Simulation summary

Formula	Space group	System	lab value	Method	Remark	Result
intermetallic NbMoIr2Co4	Amm2	-	-	PBEsol	-	longitudinal acoustic velocity (polycrystalline average) 6.138 km s⁻¹; transverse acoustic velocity vT in polycrystalline form 3.401 km s⁻¹; Debye temperature derived from elastic moduli 485.9 K
ZnSbP	P3m1	-	-	TM	-	density of states within about 0.2 eV of the Fermi energy 0.347 states/eV per atom; ⟨vF⟩ 9.245 10⁵ m/s
manganese ruthenium germanide (Mn4RuGe)	Cmmm	-	-	HSE06	doubtful	volume per atom 16 Å^3/atom
zirconium cobalt arsenide (ZrCoAs)	P4/nmm	-	-	PET-OMat-S (machine-learned potential)	-	volume per atom 18 Å^3/atom
AuBF5	P4/n	-	-	HSE06+D3(BJ)	doubtful: a missing or small moment may come from starting with too little spin, or none	theoretical energy band gap 0.0 eV
barium strontium platinum germanide (BaSrPt2Ge6)	Amm2	-	-	PET-OMAD-S (machine-learned potential)	without LO-TO splitting	top zone-centre optical mode 237 cm⁻¹
intermetallic BaCa2Sn	Cmcm	+0.8% biaxial strain parallel to (001)	-	r²SCAN+D3(BJ)-ATM+SOC	-	volume per atom 39 Å^3/atom
ScTa6Nb2	P-3m1	-	-	PET-OMat-S (machine-learned potential)	-	enthalpy of formation 0.1 eV per atom
lanthanum osmium germanide (LaOs2Ge2)	I4/mmm	lattice parameters set to PuOs2Ge2 values	-	PBEsol	-	mean distance to the closest neighbouring atom 2.580 angstrom; mean distance d_avg of the 16 nearest atoms from the La site 3.233 angstrom
tantalum niobium tungsten selenide (Ta2NbWSe8)	Pmm2	+4.5% biaxial strain parallel to (010)	-	HSE06	-	density of states within about 0.4 eV of the Fermi energy 0.392 states/eV per atom
calcium indium antimonide (CaInSb)	P6_3/mmc	P = 2 GPa	-	MACE-MPA-0 (machine-learned potential)	-	volume per atom 28 Å^3/atom
barium calcium tin arsenide (BaCaSnAs2)	Cmc2_1	-	-	BLYP	-	conduction-band effective mass 0.53 m₀
GaAl4BP6	P3m1	-	-	r2SCAN	-	theoretical energy band gap 1.2 eV
9R-BaGeO3	-	-	-	TPSS	doubtful: it includes the strain energy of another functional's geometry	enthalpy of formation -2.3 eV per atom
intermetallic LaPtGa2	Cmcm	-	-	PET-MAD-S 1.6 (machine-learned potential)	-	modulus of rigidity (Hill average) 21.47 GPa; modulus of elasticity (Hill average) 58.86 GPa; isotropic Poisson ratio (VRH) 0.371; longitudinal acoustic velocity (polycrystalline average) 3.381 km s⁻¹; transverse acoustic velocity vT in polycrystalline form 1.531 km s⁻¹; Debye temperature derived from elastic moduli 184.9 K
intermetallic Ti2FeCu9	P4/mmm	-	-	PET-OMat-S (machine-learned potential)	-	modulus of rigidity (Hill average) 32.75 GPa; modulus of elasticity (Hill average) 91.01 GPa; c11 158.8 GPa; c12 122.2 GPa; c13 130.2 GPa; c33 152.6 GPa
lanthanum neodymium tin oxide (LaNd2SnO)	P4/mmm	-	-	PET-OMat-S (machine-learned potential)	-	volume per atom 25 Å^3/atom
SiBr4	C2/c	P = 8 GPa	-	r²SCAN+D3(BJ)	doubtful	hole effective mass mh* harmonically averaged over directions 1.198 m₀
lithium magnesium cadmium nitride (Li2MgCdN2)	R3m	-	-	PBEsol	-	volume per atom 11 Å^3/atom
ruthenium iridium oxide (RuIr3O8)	Immm	-2% biaxial strain parallel to (100)	-	r2SCAN	-	theoretical energy band gap 0.0 eV
cadmium rhodium cobalt carbide (CdRhCo2C)	P4/mmm	-	-	rSCAN	-	density of states within about 0.2 eV of the Fermi energy 0.952 states/eV per atom; spin polarization around the Fermi energy -61.27 %; maximum site-projected spin moment 1.473 Bohr magnetons
lanthanum selenide (La3Se4)	R-3m	-	-	r²SCAN+rVV10	-	c33 37.47 GPa; c44 7.10 GPa; isotropic Poisson ratio (VRH) 0.321
CaBi2TiO6	R3	at 16 GPa	-	r2SCAN	doubtful	hole effective mass mh* harmonically averaged over directions 0.966 m₀
scandium yttrium telluride (Sc4Y3Te)	Cmmm	-	-	PBEsol	-	mass per unit volume 4.233 g/cm3; mean distance to the closest neighbouring atom 2.934 angstrom; lattice constant a 10.72 angstrom; lattice parameter b 12.26 angstrom; cell parameter along the c axis 3.428 angstrom; mean distance d_avg of the 6 nearest atoms from the Y site 3.260 angstrom
In3Al2P4As	R3m	-	-	AM05	doubtful: it includes the strain energy of another functional's geometry	enthalpy of formation -0.3 eV per atom
La3Se2S	Immm	-	-	MACE-MPA-0 (machine-learned potential)	-	lowest zone-centre optic mode frequency (negative when imaginary) 63.83 cm⁻¹
intermetallic Sc2TaCo	Imm2	-	-	LDA	-	theoretical energy band gap 0.0 eV
potassium calcium lead iodide (K2CaPbI6)	Fm-3m	-	-	SCAN	-	strong optical absorption onset E_onset at 10 μm⁻¹ 3.606 eV; R at 589 nm 12.78 %; index of refraction n for 589 nm light 2.113; extinction coefficient k at 589 nm 0.000; index of refraction n for 193 nm light 1.950; extinction coefficient k at 193 nm 0.974
Sb4Te3	R-3m	-	volume = 31.50 Å³/atom (293 K, diffraction)	r²SCAN+D3(BJ)	-	volume per atom 32 Å^3/atom
intermetallic Zn3Al4Ga	R-3m	-	-	r²SCAN+D3(BJ)+SOC	-	volume per atom 15 Å^3/atom
Sr2RhCoSi2	P-4m2	+2.4% biaxial strain in the (001) plane	-	LDA	-	density of states within about 0.2 eV of the Fermi energy 0.655 states/eV per atom
Zr2I4BrCl	Pm	P = 3 GPa	-	r²SCAN+D3(BJ)	-	density of states within about 0.2 eV of the Fermi energy 0.213 states/eV per atom